| formula | space group | system | functional | remark | result | expt. |
|---|---|---|---|---|---|---|
| monoclinic WGeSi | C2/m | - | HSE06 | doubtful: it includes the strain energy of another functional's geometry | enthalpy of formation -0.13 eV atom⁻¹ | - |
| rhombohedral Sn₅SeTe₄ | R3̄m | fixed Pb₅SeTe₄ cell | HSE06 | - | calculated minimum direct band gap 0.376 eV | - |
| SrIrZn2 | R3m | - | SCAN | - | DOS within ~0.2 eV of EF 0.484 states/eV per atom; average Fermi velocity 4.420 10⁵ m/s | - |
| B2 NiMn | Pm-3m | +4.5% uniaxial strain along [001] | MEAM (force field) | - | atomic volume 11.5 Å^3/atom | unstrained NiMn (Pm-3m): volume = 13.23 Å³/atom (diffraction) |
| cubic Rb₂PdAuF₆ | Fm3̄m | - | r2SCAN+rVV10 | - | enthalpy of formation -1.98 eV atom⁻¹ | - |
| Li5PS | P4/mmm | -0.8% uniaxial strain along [001] | r2SCAN | - | static dielectric constant ε0 15.0 | - |
| hexagonal ScTlSe₂ | P6₃/mmc | - | PBEsol | doubtful | mean high-frequency relative permittivity 10.70; isotropic average of the lattice thermal conductivity tensor at room temperature 1.763 W/(m·K); phonon thermal conductivity perpendicular to the c-axis at room temperature 2.010 W/(m·K); κL,c(300 K) 1.270 W/(m·K); average κL at room temperature (isotopically pure) 1.768 W/(m·K); n∞ (orientational average) 3.271 | - |
| tetragonal RuRh₄Ga₅ | P4/mmm | - | PBEsol | - | bulk modulus B0 215 GPa | - |
| MgCdZn2Se2S2 | C2 | -2.25% biaxial strain in the (001) plane, other dimensions held | PBEsol | - | lowest zone-center optical phonon frequency (negative if imaginary) 57.29 1/cm | - |
| tetragonal Zn₃WN₄ | I4̄2m | (100) plane strained biaxially by -3% | LDA | - | atomic volume 11.4 Å^3/atom | - |
| Pb5SnS5Se | P3m1 | +3.6% biaxial strain in the (0001) plane | r2SCAN | - | strain energy Es 16.58 meV/atom; direction-averaged in-plane stress σip (positive for tension) 2.692 GPa | - |
| In2Al2N3P | P3m1 | - | SevenNet-l3i5 (machine-learned potential) | without LO-TO splitting | maximum zone-center phonon frequency (no LO-TO splitting) 731 1/cm | - |
| cubic IrNiCuAl | F4̄3m | - | PET-OMat-S (machine-learned potential) | - | shear modulus (VRH average) 59.15 GPa; aggregate Young's modulus Y (VRH) 161.2 GPa; C11 222.8 GPa; C12 181.5 GPa; C44 115.6 GPa; Poisson's ratio from the Hill-averaged bulk and shear moduli 0.362 | - |
| Lu3GaSiGe3O14 | C2/m | - | PBEsol | - | bulk modulus B0 223 GPa | - |
| cubic Y₂ZnIn | Fm3̄m | (110) plane strained biaxially by +0.5% | CHGNet 0.3.0 (machine-learned potential) | - | lowest zone-center optical phonon frequency (negative if imaginary) 50.16 1/cm | - |
| hexagonal Ti₄NiGaC₂ | P6̄m2 | - | vdW-DF-cx | - | calculated band gap Eg 0.00 eV | - |
| Rb2CaMgF6 | Fm-3m | at 1.5 GPa | LDA | without LO-TO splitting | maximum zone-center phonon frequency (no LO-TO splitting) 528 1/cm | - |
| rhombohedral Ge₃N₂ | R3̄m | - | HSE06 | without LO-TO splitting | maximum zone-center phonon frequency (no LO-TO splitting) 592 1/cm | - |
| rhombohedral BeCd₄SeTe₄ | R3m | - | r2SCAN | - | enthalpy of formation -0.53 eV atom⁻¹ | - |
| orthorhombic Sc₂Pt₄ZnCd | Cmmm | - | WC | - | DOS within ~0.4 eV of EF 0.339 states/eV per atom | - |
| monoclinic TiS₃ | P2₁/m | - | r2SCAN+D3(BJ) | - | a-axis length 4.979 angstrom; lattice parameter b 3.397 angstrom; unit-cell parameter c 8.781 angstrom; ρ 3.248 g/cc; average distance from each atom to its closest neighbor 2.242 angstrom; interaxial angle β in the conventional cell 97.32 ° | a = 4.973, b = 3.405, c = 8.815 Å (powder XRD at room temperature, on the paper's own axes), density = 3.25 g/cm³ (x-ray) |
| TiRhSi | P63/mmc | - | r2SCAN | - | intrinsic resistivity at 300 K 26.6 μΩ cm | - |
| cubic Pt₇Pd | Fm3̄m | - | GFN1-xTB (tight binding) | - | lowest zone-center optical phonon frequency (negative if imaginary) 81.07 1/cm | - |
| tetragonal CuCd₂GaSe₄ | I4̄2m | - | r2SCAN | - | lowest zone-center optical phonon frequency (negative if imaginary) 50.46 1/cm; isotropic average of the lattice thermal conductivity tensor at room temperature 3.838 W/(m·K); phonon thermal conductivity perpendicular to the c-axis at room temperature 3.855 W/(m·K); κL,c(300 K) 3.805 W/(m·K); average κL at room temperature (isotopically pure) 3.875 W/(m·K) | - |
| rhombohedral Lu₂RuNi₃ | R3̄m | - | r2SCAN+rVV10 | - | DOS within ~0.2 eV of EF 0.892 states/eV per atom | - |
| OII-HfO₂ | - | (001) plane strained biaxially by +1.2% | RS-DDH | - | calculated minimum direct band gap 5.190 eV | unstrained HfO2 (phase not stated): smallest direct gap = 5.9 eV |
| RbScC2S2O4 | P-1 | - | PBEsol | - | static dielectric constant ε0 9.2 | - |
| orthorhombic WOF₃ | Cmcm | (100) plane strained biaxially by +2.4% | LAK | - | DOS within ~0.2 eV of EF 0.698 states/eV per atom | - |
| rhombohedral Sr₂AgP | R3̄m | - | HSE06 | - | calculated band gap Eg 1.21 eV | - |
| Rb2NaNbSe4 | I-42m | - | PBEsol+DMFT | - | maximum long-time d-shell magnetic moment in the paramagnetic phase 0.058 Bohr magnetons; largest equal-time local magnetic moment of any d shell 1.662 Bohr magnetons | - |
| ilmenite-type CaSnO₃ | - | -2% strain applied along the [112̄0] axis | r2SCAN | - | strain energy Es 2.811 meV/atom; applied uniaxial stress (σ > 0 for tension) -3.287 GPa | - |
| NiCuGa | Amm2 | - | SevenNet-l3i5 (machine-learned potential) | without LO-TO splitting | maximum zone-center phonon frequency (no LO-TO splitting) 318 1/cm | - |